crystal  space group  case  measured  method  remark  result
orthorhombic TiCrAgS4  I212121, orthorhombic  Sb_Ti center, 1 of 4 replaced  -  DFT-r2SCAN  -  a-axis length 7.375 Å; cell length b 7.288 Å; lattice constant c 10.22 Å; average of the 6 shortest interatomic distances from the doping site 2.609 Å; relative change in volume per atom 1.875 %
monoclinic HgCd2Se2Te  Cm, monoclinic  P_Se center (next to 2 Cd and 2 Hg), 1 of 12 replaced  -  DFT-r2SCAN  -  a-axis length 14.70 Å; cell length b 4.424 Å; lattice constant c 6.279 Å; average of the 4 shortest interatomic distances from the doping site 2.481 Å; relative change in volume per atom -0.938 %
LaIrO4  P21/c  Rh substituting for Ir, 1 in 4  -  DFT-r2SCAN  -  a-axis length 7.591 Å; cell length b 5.594 Å; lattice constant c 7.645 Å; average of the 6 shortest interatomic distances from the doping site 2.004 Å; relative change in volume per atom 0.241 %
monoclinic Sn3Ge2Si7  Cm, monoclinic  As_Ge center (next to 4 Si), 1 of 6 replaced  -  DFT-r2SCAN  -  a-axis length 13.40 Å; cell length b 4.068 Å; lattice constant c 11.52 Å; average of the 4 shortest interatomic distances from the doping site 2.467 Å; relative change in volume per atom -0.007 %
orthorhombic CuC2N3  Cmcm, orthorhombic  -  a = 3.563, b = 6.111, c = 15.259 Å (293 K, powder X-ray diffraction, on the paper's own axes)  HSE06+D3  -  a-axis length 3.577 Å; cell length b 6.207 Å; lattice constant c 15.65 Å
InGaP2  P-4m2  -  -  DFT-r2SCAN  -  a-axis length 4.004 Å; lattice constant c 22.86 Å
trigonal VNb2HfN4  P3m1, trigonal  -  -  DFT-r2SCAN  -  a-axis length 2.964 Å; lattice constant c 10.91 Å
hexagonal Zn4PdHf  P6/mmm, hexagonal  -  -  DFT-r2SCAN  -  a-axis length 4.278 Å; lattice constant c 5.742 Å
monoclinic TaHf5C6  C2/m, monoclinic  -  -  DFT-r2SCAN  -  a-axis length 5.640 Å; cell length b 9.771 Å; lattice constant c 5.641 Å; ρ_calc 12.98 g/cm^3; mean nearest-neighbour (NN) spacing 2.281 Å; conventional-cell β 109.5 deg
TiVO4  Pca21  Cr substituting for V, 25% Cr  -  DFT-HSE06  doubtful: the cells may differ in a second way, such as a distortion that only some of them made, so their differences needn't come from the stated change  a-axis length 5.089 Å; cell length b 5.404 Å; lattice constant c 9.103 Å; average of the 6 shortest interatomic distances from the doping site 1.970 Å; relative change in volume per atom 0.395 %
hexagonal Ti5Si3  -  In_Si center, 1 of 12 replaced  -  DFT-r2SCAN  -  a-axis length 7.489 Å; lattice constant c 5.150 Å; average of the 11 shortest interatomic distances from the doping site 2.808 Å; relative change in volume per atom 2.034 %
monoclinic ZrMgSi2O7  C2, monoclinic  -  -  DFT-r2SCAN  -  a-axis length 6.507 Å; cell length b 8.453 Å; lattice constant c 4.715 Å
orthorhombic ordered LaGa0.5Al2.5  Amm2, orthorhombic  -  -  DFT-r2SCAN  -  a-axis length 4.541 Å; cell length b 6.700 Å; lattice constant c 11.71 Å
D019 Ir3W  P63/mmc, hexagonal  Rh_Ir center, 1 of 18 replaced  -  DFT-r2SCAN  -  a-axis length 5.507 Å; lattice constant c 4.394 Å; average of the 12 shortest interatomic distances from the doping site 2.732 Å; relative change in volume per atom -0.153 %
monoclinic Sr2Sb2O4BrCl  Pm, monoclinic  -  -  DFT-HSE06  -  a-axis length 7.072 Å; cell length b 4.170 Å; lattice constant c 7.729 Å; ρ_calc 4.485 g/cm^3; mean nearest-neighbour (NN) spacing 2.290 Å; conventional-cell β 103.7 deg
trigonal TiHf5C6  P-3m1, trigonal  -  -  DFT-r2SCAN  -  a-axis length 3.250 Å; lattice constant c 15.89 Å
monoclinic ordered Nb2Se1.5S1.5  Pm, monoclinic  -  -  DFT-r2SCAN  -  a-axis length 6.422 Å; cell length b 3.418 Å; lattice constant c 9.144 Å; ρ_calc 6.012 g/cm^3; mean nearest-neighbour (NN) spacing 2.498 Å; conventional-cell β 104.1 deg
rhombohedral TlAgNa2Cl6  R3, rhombohedral  Pb_Tl center, 1 of 4 replaced  -  DFT-r2SCAN  -  a-axis length 6.898 Å; lattice constant c 18.54 Å; average of the 6 shortest interatomic distances from the doping site 2.798 Å; relative change in volume per atom 1.141 %
rock-salt ZnO  Fm-3m, cubic  Na_Zn center, 1 of 27 replaced  -  DFT-r2SCAN  -  a-axis length 4.270 Å; average of the 6 shortest interatomic distances from the doping site 2.244 Å; relative change in volume per atom 0.188 %
trigonal Cs2TeO3  P3, trigonal  Bi_Te center, 1 of 6 replaced  -  DFT-r2SCAN  -  a-axis length 6.828 Å; lattice constant c 7.973 Å; average of the 3 shortest interatomic distances from the doping site 2.019 Å; relative change in volume per atom 0.697 %
monoclinic GaInScN3  Cc, monoclinic  -  -  DFT-r2SCAN  -  a-axis length 10.28 Å; cell length b 5.926 Å; lattice constant c 5.372 Å
TaNb2C3  C2/m  Si substituting for C (site 1 of 2), 1 in 18  -  DFT-r2SCAN  -  a-axis length 5.529 Å; cell length b 9.585 Å; lattice constant c 5.529 Å; average of the 6 shortest interatomic distances from the doping site 2.418 Å; relative change in volume per atom 2.800 %
Cu2Ni3Co  -  (0001)-oriented slab, thickness ≈ 12 Å  -  DFT-PBEsol  -  a-axis length 4.934 Å; mean nearest-neighbour (NN) spacing 2.446 Å; vertical distance between the top and bottom atoms 10.18 Å
Li3SbS4  I-42m  Sn substituting for Sb, 1 in 8  -  DFT-r2SCAN  -  a-axis length 5.643 Å; lattice constant c 10.95 Å; average of the 4 shortest interatomic distances from the doping site 2.400 Å; relative change in volume per atom -0.067 %
tetragonal ordered Hf2Ge0.5Si0.5  P4/mcc, tetragonal  Ti_Hf center, 1 of 16 replaced  -  DFT-r2SCAN  -  a-axis length 6.557 Å; lattice constant c 5.216 Å; average of the 15 shortest interatomic distances from the doping site 3.161 Å; relative change in volume per atom -0.908 %
trigonal Cu2UAs2  P-3m1, trigonal  P_As center, 1 of 18 replaced  -  DFT-PBEsol  -  a-axis length 3.993 Å; lattice constant c 6.463 Å; average of the 4 shortest interatomic distances from the doping site 2.323 Å; relative change in volume per atom -0.566 %
monoclinic Ti2Ga2O7  P21/c, monoclinic  -  -  DFT-HSE06  -  a-axis length 5.208 Å; cell length b 9.876 Å; lattice constant c 5.510 Å; ρ_calc 4.129 g/cm^3; mean nearest-neighbour (NN) spacing 1.807 Å; conventional-cell β 99.84 deg
V2CuAl  P4/mmm  Ag substituting for Cu, 1 in 8  -  DFT-r2SCAN  -  a-axis length 3.559 Å; lattice constant c 4.184 Å; average of the 12 shortest interatomic distances from the doping site 2.715 Å; relative change in volume per atom 1.380 %
Ir5Ni  Pm  -  -  DFT-PBEsol  -  a-axis length 2.710 Å; cell length b 4.341 Å; lattice constant c 7.075 Å; ρ_calc 20.73 g/cm^3; mean nearest-neighbour (NN) spacing 2.637 Å; mean interatomic distance between nickel and its 12 nearest neighbouring atoms 2.661 Å
Heusler InNi2Sc  -  -  -  DFT-r2SCAN  -  a-axis length 6.222 Å
Heusler Fe2MnSi  -  Bi_Si center, 1 of 8 replaced  -  DFT-r2SCAN  doubtful: the cells may be in different spin or electronic states, so their differences needn't come from the stated change  a-axis length 5.645 Å; average of the 8 shortest interatomic distances from the doping site 2.589 Å; relative change in volume per atom 5.341 %
tetragonal Al5TaTi4  P4/mmm, tetragonal  Ga_Al center (site 2 of 3), 1 of 20 replaced  -  DFT-r2SCAN  -  a-axis length 2.813 Å; lattice constant c 20.38 Å; average of the 12 shortest interatomic distances from the doping site 2.846 Å; relative change in volume per atom -0.122 %